First-principles data

ZrV2B2 (I4/mmm)
functional: SevenNet-0 (machine-learned potential)
bulk modulus: 235 GPa

RbTlPdF3Br (Pm), -1% biaxial strain in the (001) plane
functional: GW (G0W0 from HSE06)
calculated band gap: 4.78 eV

Au2 Pt3 (P-3m1, #164)
functional: HSE06
density of states within about 0.2 eV of the Fermi level: 0.673 states/eV per atom

C4 Nb1 Si2 Ta1 (P3m1, #156), -4.5% biaxial strain in the (10-10) plane, other dimensions held
functional: PBEsol
lowest optical phonon at the zone centre (negative if imaginary): 46.02 cm⁻¹

K2NiF4-type Ba2ZrO4
functional: PBEsol
volume: 16.6 Å³/atom
measured: volume 17.16 Å³/atom (diffraction)

Au1 F1 K2 (R-3m, #166)
functional: vdW-DF2
volume: 28.3 Å³/atom

As2 Cu2 Pb1 Sr1 (P-3m1, #164), on the lattice of SrBaCu2As2
functional: r2SCAN
mean distance to the nearest neighbour: 2.748 Å
mean distance from the Pb site to its 12 nearest neighbours: 3.303 Å

As1 F6 Rh1 (R-3, #148)
functional: HSE06
calculated band gap: 3.27 eV